DFT results

When Li2BiSbS6 in R-3 is calculated with PET-OMat-S (machine-learned potential) (remark: without LO-TO splitting), the highest optical phonon frequency at Γ is 299 cm^-1. We ran PBE+D3(BJ) on rock-salt CaS in Fm-3m (at 1.5 GPa) and found that its calculated smallest valence-to-conduction band gap at the same k-point is 3.061 eV. As measured, CaS (Fm-3m) at ambient pressure has a smallest direct gap of 5.34 eV.